CuRh (P63/mmc) | DFT-PBE | V/N 13.3 Å3/atom
IrCuAl2 (P4/mmm) | DFT-PBE | heat of formation -0.58 eV per atom
Sc3In2AlN6 (P3m1) | PET-MAD-S 1.6 (machine-learned potential) | arithmetic mean of the Voigt and Reuss shear moduli 52.86 GPa | isotropic Young's modulus in the Voigt–Reuss–Hill (VRH) scheme 141.4 GPa | elastic stiffness c11 226.6 GPa | elastic stiffness c12 113.2 GPa | elastic stiffness c13 114.5 GPa | elastic stiffness c33 178.2 GPa
MoSnS2Se2 (P-6m2), +3% isotropic strain within the (0001) plane | DFT (LDA) (remark: without LO-TO splitting) | highest-frequency Γ mode without LO–TO splitting 347 cm-1
Ti2TaSe6 (C2/m) | DFT (LDA) | calculated E_gap 0.00 eV
Al3Cu (Pm-3m) | EAM (force field) | lowest q = 0 optical phonon frequency ν_opt (minus sign if imaginary) 161.0 cm-1
GaSBr (Pmmn), keeping the CrSBr lattice | DFT-PBE | directional harmonic mean hole mass ⟨1/m_h*⟩⁻¹ 0.708 m_e
La2YAlO6 (P4/mmm) | DFT-PBE (remark: doubtful: it includes the strain energy of another functional's geometry) | heat of formation -3.05 eV per atom
In2Te3, sheet | PBE+D4 | heat of formation -0.18 eV per atom
B2 AlRh | PBEsol+SOC | calculated E_gap 0.00 eV
ZrZnCu2S4 (I-42m) | PET-OMAD-S (machine-learned potential) | heat of formation -0.81 eV per atom
Pt3P2Se2 (I213) | DFT-PBE | heat of formation -0.22 eV per atom
NiAu (P4/mmm), spins alternating (001) planes | DFT-PBE (remark: doubtful) | DOS within ~0.4 eV of E_F 1.130 states/eV per atom | largest on-site spin moment 0.000 μ_B | spin polarisation of the electronic states near the Fermi level -36.62 %
ordered Hf0.5Ti0.5Si (P21/m), ε_[100] = -1.6%, uniaxial | DFT-PBE | maximum first-shell bond length around titanium 2.824 Å | strain averaged over the two transverse directions 0.377 %
Ba2InCrO5 (Ima2) | DFT-r2SCAN | net magnetic moment μ 0.00 μB/atom
V2HfSb3 (Cmcm) | DFT-PBE | lattice parameter a 3.509 Å | cell parameter along the b axis 10.29 Å | c-axis length 13.40 Å
NiCoSi4 (R-3m) | GFN1-xTB (tight binding) | V/N 14.2 Å3/atom
rock-salt NaI, 1 GPa | HSE06@PBE | calculated E_gap 4.73 eV; vs measured: NaI (rock salt, Fm-3m) at ambient pressure: band gap 5.9 eV (mostly low-temperature values)
NiCoGeSi (P21), ε_[010] = +2%, uniaxial | DFT-PBEsol | lattice parameter a 4.486 Å | cell parameter along the b axis 4.588 Å | c-axis length 4.492 Å | crystallographic density D_x 7.843 g/cm³ | average distance from each atom to its closest neighbor 2.347 Å | minimum first-shell distance around Ge 2.364 Å
SbTe4 (P4/mcc) | WC (remark: doubtful) | DOS within ~0.2 eV of E_F 0.362 states/eV per atom
PbVCs2Cl6 (Fm-3m) | DFT-PBEsol | net magnetic moment μ 0.30 μB/atom
Bi6YNa (P4/mmm), -2% isotropic strain within the (001) plane | PET-OMAD-S (machine-learned potential) | V/N 28.8 Å3/atom
BaSr2Ti3O9 (P4/mmm) | DFT-PBEsol | heat of formation -3.26 eV per atom
RhMn3N (Pm-3m), 6 GPa | DFT-PBE | V/N 10.5 Å3/atom
Sb4S3SeTe2, sheet, +4% uniaxial strain along the shortest lattice vector | PET-OMat-S (machine-learned potential) | E_strain 7.483 meV per atom | 2D uniaxial stress σ (positive in tension) 2.003 N/m
SnTiPb2O6 (I4/m), +0.5% isotropic strain within the (110) plane | DFT (LDA) (remark: doubtful) | electron band mass 0.32 m_e
Sr2H2ClBr (P4mm), uniaxial strain ∥ [100]: +1.6%, transverse dimensions constant | DFT-PBEsol | average distance from each atom to its closest neighbor 2.690 Å | minimum first-shell distance around H 2.459 Å | maximum first-shell bond length around hydrogen 2.509 Å
MoTaS3Se (P3m1), -0.8% isotropic strain within the (0001) plane | DFT (LDA) | DOS within ~0.2 eV of E_F 0.408 states/eV per atom
Nb2Se5 (Pmm2) | DFT-PBEsol | calculated E_gap 0.00 eV
NbHfGe4 (F222) | DFT-PBE | V/N 17.2 Å3/atom
MnInAl (Fmmm), -0.8% biaxial strain in the (010) plane | DFT-PBEsol | DOS within ~0.2 eV of E_F 0.591 states/eV per atom | spin polarisation of the electronic states near the Fermi level -18.53 % | largest on-site spin moment 1.616 μ_B | E_strain 1.112 meV per atom | average in-plane stress (tensile positive) -1.219 GPa
fcc Ti | GFN1-xTB (tight binding) | arithmetic mean of the Voigt and Reuss shear moduli 62.96 GPa | isotropic Young's modulus in the Voigt–Reuss–Hill (VRH) scheme 166.3 GPa | elastic stiffness c11 226.2 GPa | elastic stiffness c12 119.1 GPa | elastic stiffness c44 70.14 GPa | VRH Poisson's ratio 0.321; vs measured: Ti (P63/mmc): shear modulus 43.4 GPa (single crystal, Hill average of measured single-crystal constants), Poisson's ratio 0.31 (polycrystal, 298 K); Ti (hcp, P63/mmc): Young's modulus 110 GPa